DFT results

| Compound | Space group | Method | Remark | Estimated Ce³⁺ 5d→4f emission energy [eV] |
|---|---|---|---|---|
| BaAl2O4 | P6322 | an estimate of Ce³⁺'s light (PBEsol ΔSCF and a learned potential's force constants, scaled to measurement) | in a strongly distorted host | 3.62 |
| NbZrSr₂Rb₄O₇N | Pc, no. 7 | an estimate of Ce³⁺'s light (r2SCAN+U ΔSCF and a learned potential's force constants, scaled to measurement) | - | 1.78 |
| Lu₂GdH₃O₃ | Imm2, no. 44 | an estimate of Ce³⁺'s light (PBEsol ΔSCF and a learned potential's force constants, scaled to measurement) | - | 2.17 |
| Be₇Mg₅La₆P₆N₂₄ | P1, no. 1 | an estimate of Ce³⁺'s light (r2SCAN+U ΔSCF and a learned potential's force constants, scaled to measurement) | - | 1.94 |